DFT results

Within MACE-MPA-0 (machine-learned potential), Pb$_{4}$Sn$_{3}$Se$_{7}$ (space group No. 160) is found to have a volume of 29.1 Å³/atom.
Within DFT (PBEsol), In$_{3}$Al$_{4}$P$_{3}$As$_{4}$ (space group No. 160) (+1.6% uniaxial strain along [0001]) is found to have a volume of 24.1 Å³/atom.
Cs$_{2}$LiInCl$_{6}$ (space group No. 166) was studied in SevenNet-l3i5 (machine-learned potential), where its formation energy equals -1.70 eV/atom.
As measured, unstrained AgCl (Fm-3m) has an electron mass of 0.302 m_e. B1 silver chloride (+2.4% biaxial strain in the (111) plane) was studied in DFT (PBEsol), where its mean electron effective mass equals 0.26 m_e.
PbTiS3 (space group R3m) (+1% uniaxial strain along [11-20]) was studied in DFT (LDA), where its energy relative to the unstrained cell equals 0.639 meV/atom and its uniaxial stress, positive in tension equals 0.962 GPa.
Within DFT (r2SCAN), beta-strontium bromide (space group No. 225) is found to have a bulk modulus of 32 GPa.
Ca$_{2}$ZnGe$_{3}$H$_{2}$ (space group No. 6) (-0.8% biaxial strain in the (100) plane) was studied in DFT (PBEsol), where its volume equals 17.3 Å³/atom.
Within DFT (LDA), TeMoO$_{6}$ (space group No. 127) is found to have a volume of 12.6 Å³/atom.
rock-salt titanium nitride (+1.5% uniaxial strain along [111]) was studied in DFT (LDA) (remark: without LO-TO splitting), where its highest zone-center phonon frequency equals 546 cm-1.
ordered MoSe$_{0.5}$Te$_{1.5}$ (space group No. 156) was studied in GW (G0W0@PBE) (remark: doubtful), where its calculated smallest direct gap equals 1.198 eV.
Within DFT (PBE), Li$_{7}$BiO$_{6}$ (space group No. 146) is found to have a density of 4.132 g/cm³, a mean distance to the nearest neighbour of 1.950 Å, a lattice constant a of 5.679 Å, a lattice constant c of 15.26 Å and a mean distance from the Bi site to its 6 nearest neighbours of 2.149 Å.
tetragonal PbVO$_{3}$ was studied in DFT (r2SCAN), where its largest spin moment on one atom equals 0.976 μB.
Within DFT (PBE), HfZr$_{2}$GeO$_{8}$ (space group No. 115) is found to have a formation energy of -2.86 eV/atom.
Within r²SCAN+rVV10, SnPtS3Se (space group P3m1) is found to have a lowest optical phonon at the zone centre (negative if imaginary) of 23.92 cm⁻¹.
Within AM05, InGaAlSb$_{3}$ (space group No. 156) (+0.5% biaxial strain in the (0001) plane) is found to have an energy relative to the unstrained cell of 0.310 meV/atom and a mean in-plane stress, positive in tension of 0.487 GPa.
CdZnSiTe$_{4}$ (space group No. 40) was studied in DFT (PBEsol), where its density equals 5.416 g/cm³, its mean distance to the nearest neighbour equals 2.582 Å, its lattice constant a equals 8.851 Å, its lattice constant b equals 8.871 Å and its lattice constant c equals 11.19 Å.
Within rSCAN, ordered Si$_{0.5}$Ge$_{2.5}$Sb$_{4}$ (space group No. 6) is found to have a density of states within about 0.4 eV of the Fermi level of 0.244 states/eV per atom.
Within DFT (PBEsol), MnPdTe$_{2}$ (space group No. 164) (-1% uniaxial strain along [0001]) is found to have a lattice constant a of 4.144 Å, a lattice constant c of 5.635 Å, a density of 8.252 g/cm³, a mean distance to the nearest neighbour of 2.769 Å, a shortest distance from Mn to its first shell of neighbours of 2.762 Å and a longest distance from Mn to its first shell of neighbours of 2.818 Å.
Within DFT (PBE), ordered In$_{0.5}$Ga$_{0.5}$P$_{0.5}$As$_{0.5}$ (space group No. 8) (-0.75% biaxial strain in the (001) plane) is found to have a lattice constant a of 13.59 Å, a lattice constant b of 4.095 Å, a lattice constant c of 7.214 Å, a density of 4.871 g/cm³, a mean distance to the nearest neighbour of 2.464 Å and a shortest distance from As to its first shell of neighbours of 2.454 Å.
TaNbAsP (space group Imm2) (+3% uniaxial strain along [100]) was studied in PET-MAD-S 1.6 (machine-learned potential), where its energy relative to the unstrained cell equals 10.29 meV/atom and its uniaxial stress, positive in tension equals 6.639 GPa.
In experiments on Ba3In2O6 (I4/mmm), the band gap is 2.8 eV (tetragonal, powder). Within hybrid DFT (HSE06), Ba$_{3}$In$_{2}$O$_{6}$ (space group No. 139) is found to have a calculated band gap of 2.23 eV.
Within DFT (LDA), PbZnTe2 (space group R-3m) (on the lattice of CdZnTe2) is found to have a density of states within about 0.2 eV of the Fermi level of 0.266 states/eV per atom and a mean Fermi velocity of 7.720 10⁵ m/s.
hexagonal Ni$_{2}$In (at 4 GPa) was studied in DFT (LDA) (remark: doubtful: the average over energy may be far from the value at the Fermi level itself, and can even change the other way), where its density of states within about 0.2 eV of the Fermi level equals 0.642 states/eV per atom.
Within DFT (PBE), TaSiC$_{2}$ (space group No. 156) (-0.5% biaxial strain in the (10-10) plane) is found to have a lattice constant c of 22.04 Å, a density of 7.843 g/cm³, a mean distance to the nearest neighbour of 1.967 Å, a shortest distance from C to its first shell of neighbours of 1.920 Å, a longest distance from C to its first shell of neighbours of 2.174 Å and a strain normal to the (10-10) plane of 0.310 %.
NbPtS$_{4}$ (space group No. 10) was studied in DFT (PBE), where its density of states at the Fermi level equals 0.686 states/eV per atom.
In experiments on Mg0.5Zn0.5O (alloy, P63mc), the band gap is 4.5 eV (film). ordered Mg$_{0.5}$Zn$_{0.5}$O (space group No. 160) was studied in HSE06@PBE, where its calculated band gap equals 3.46 eV.
When unstrained Cu2S (chalcocite, P21/c) is measured, the band gap is 1.2 eV (direct). tetragonal chalcocite (copper(I) sulfide) (+0.5% uniaxial strain along [110]) was studied in PBE0, where its calculated band gap equals 2.41 eV.
Within hybrid DFT (HSE06), ordered Hf$_{0.5}$Zr$_{0.5}$S$_{2}$ (space group No. 12) (C2/m order with 67% unlike pairs) is found to have a calculated band gap of 1.57 eV.
Within GFN1-xTB (tight binding), Si3Ge5 (space group Pmm2) (+0.75% biaxial strain in the (100) plane) is found to have a volume of 23.6 Å³/atom.
Within PBE+D3(BJ), ZrCl$_{4}$ (zirconium tetrachloride) (space group No. 13) (remark: doubtful) is found to have a hole mass (harmonic mean over directions) of 1.852 m_e.
Within PET-OMat-S (machine-learned potential), RuPtNi$_{2}$ (space group No. 166) is found to have a bulk modulus of 228 GPa.
Within revPBE+D3, Cd₃SSeTe (space group P3m1) (remark: without LO-TO splitting) is found to have a highest zone-center phonon frequency of 284 cm-1.